DFT results

rock-salt ZnO [Fm-3m]
functional: PBEsol
remark: doubtful
Hill-averaged Poisson ratio: 0.335
polycrystalline longitudinal elastic wave velocity vl: 6.354 km/s
expt.: ZnO (P63mc): Poisson's ratio 0.35; ZnO (zincite, P63mc): longitudinal speed of sound 6.4 km/s

alpha-MnS, +2.4% biaxial strain in the (001) plane, other dimensions held
functional: revPBE
remark: not the ground state
electronic density of states near the Fermi level (within about 0.2 eV): 0.430 states/eV per atom
Fermi-surface average of vF: 4.876 10⁵ m/s
spin polarization P close to the Fermi level: 14.32 %
largest single-site spin moment (m_max): 4.277 Bohr magnetons
expt.: unstrained MnS (α, Fm-3m): ordered moment 5 μB (for Mn, 4.2 K)

HfNbN2 [#123]
functional: RPBE
remark: doubtful
Fermi-surface average of vF: 7.899 10⁵ m/s

NiGe [#221]
functional: PBE
remark: without LO-TO splitting
top zone-centre optical mode: 135 1/cm

In2GeSiO7 [#8], +1.5% uniaxial strain along [100], other dimensions held
functional: PBE0@PBE
theoretical energy gap: 4.89 eV

BaFe2PbO6 [#123], -2.4% biaxial strain in the (001) plane, other dimensions held
functional: PBEsol
remark: doubtful
strain energy per atom: 16.98 meV/atom

NiRu [#166]
functional: PBEsol
mass density: 11.02 g/cm³
average nearest-neighbor distance ⟨dNN⟩: 2.557 Å
lattice parameter a: 2.587 Å
length of lattice vector c: 12.45 Å
average distance from the Ru site to its 12 nearest neighbors: 2.572 Å

KTaO3 [#221]
functional: HSEsol
theoretical energy gap: 3.43 eV
expt.: band gap 3.65 eV (cubic perovskite, 77 K, second of two analyses of same data, Faraday effect)

RhAuPb4 [#97], -0.8% uniaxial strain along [110]
functional: PET-OMAD-S (machine-learned potential)
volume per atom: 23.3 Å^3/atom

AlAg [#65], on the lattice of IrAg
functional: PBEsol
theoretical energy gap: 0.00 eV

ordered Zr0.5Ti0.5O2 [#123]
functional: PBEsol
volume per atom: 10.0 Å^3/atom

Ba3Ti2SnO9 [#65], +2.25% shear strain between [010] and [100]
functional: r2SCAN
strain energy per atom: 2.114 meV/atom
τ_shear: 2.245 GPa

wurtzite AlAs [P63mc]
functional: PBEsol
mass density: 3.685 g/cm³
lattice parameter a: 4.011 Å
length of lattice vector c: 6.591 Å
average distance from the Al site to its 4 nearest neighbors: 2.461 Å
expt.: AlAs (zincblende, F-43m): density 3.76 g/cm³

ordered Sc0.75Al0.25N [#187]
functional: GLLB-SC
theoretical energy gap: 2.61 eV

GeBiSbTe4, freestanding sheet, +0.5% biaxial strain in its plane
functional: PBE
average nearest-neighbor distance ⟨dNN⟩: 3.015 Å
separation of the outermost nuclei along the surface normal: 11.20 Å
minimum distance from Sb to its nearest neighbors: 3.031 Å
maximum distance from Sb to its first-shell neighbors: 3.200 Å

ordered Zr0.5Ti0.5S2 [#115]
functional: PBE
volume per atom: 19.6 Å^3/atom

ordered Hf0.8Zr0.2C [#166], +2% biaxial strain in the (0001) plane
functional: PBE
volume per atom: 13.0 Å^3/atom

MnFeCo6 [#123]
functional: MACE-MPA-0 (machine-learned potential)
B0: 144 GPa

VMoGeSi3 [#38]
functional: PBEsol
mass density: 6.294 g/cm³
average nearest-neighbor distance ⟨dNN⟩: 2.587 Å
lattice parameter a: 4.500 Å
lattice parameter b: 4.514 Å
length of lattice vector c: 7.892 Å
average distance from the V site to its 10 nearest neighbors: 2.608 Å

löllingite-type RuAs2, +1% biaxial strain in the (001) plane
functional: PBE
CBM effective mass: 0.77 m_0

c-ZrO2
functional: PBE
theoretical energy gap: 3.32 eV
expt.: band gap 5.8 eV (cubic fluorite, indirect)

Si3GeN4SeO [#1]
functional: PBE0@PBE
theoretical energy gap: 5.68 eV

NaGaTe2 [#140], at 1 GPa
functional: r2SCAN
lattice parameter a: 8.125 Å
length of lattice vector c: 6.797 Å
mass density: 5.151 g/cm³
average nearest-neighbor distance ⟨dNN⟩: 2.831 Å
average distance from the Ga site to its 4 nearest neighbors: 2.641 Å
expt.: NaGaTe2 (I4/mcm) at ambient pressure: a = 8.22 Å

ordered Ca2AlTa0.5Nb0.5O6 [#139]
functional: r2SCAN+rVV10
lowest optical phonon frequency at Γ (imaginary shown as negative): -239.0 1/cm

B2NP [#156]
functional: PBE
directionally averaged hole effective mass (harmonic mean): 0.326 m_0
Voigt–Reuss–Hill shear modulus: 185.4 GPa
Hill Young's modulus EH: 431.6 GPa
elastic stiffness constant C11: 444.0 GPa
elastic stiffness constant C12: 94.10 GPa

trigonal Se, -1.5% uniaxial strain along [11-20]
functional: LDA
remark: doubtful: it relaxed to a cell whose proportions differ from the given one's by over 8%
volume per atom: 23.4 Å^3/atom
expt.: unstrained Se (P3121): volume 26.10 Å³/atom (diffraction)

M'-type LuTaO4
functional: PBEsol
average distance from the Lu site to its 8 nearest neighbors: 2.299 Å

Pd [Fm-3m]
functional: GFN1-xTB (tight binding)
elastic stiffness constant C11: 149.1 GPa
elastic stiffness constant C12: 150.5 GPa
elastic stiffness constant C44: 17.47 GPa
expt.: C11 227.1 GPa (cubic, single crystal), C12 174.15 GPa (single crystal, 220 K), C44 71.6 GPa (single crystal, 298 K)

CdZn2Sb2 [P-3m1]
functional: PBE
volume per atom: 24.9 Å^3/atom

NiCu3 [#166], +2% biaxial strain in the (0001) plane
functional: CHGNet 0.3.0 (machine-learned potential)
volume per atom: 11.8 Å^3/atom

ZrSnS4 [#10]
functional: LDA
lowest optical phonon frequency at Γ (imaginary shown as negative): 43.18 1/cm

Fe5Pt2Ni3 [P4/mmm], +1% biaxial strain in the (001) plane
functional: WC
electronic density of states near the Fermi level (within about 0.2 eV): 0.757 states/eV per atom
spin polarization P close to the Fermi level: -50.12 %
largest single-site spin moment (m_max): 2.767 Bohr magnetons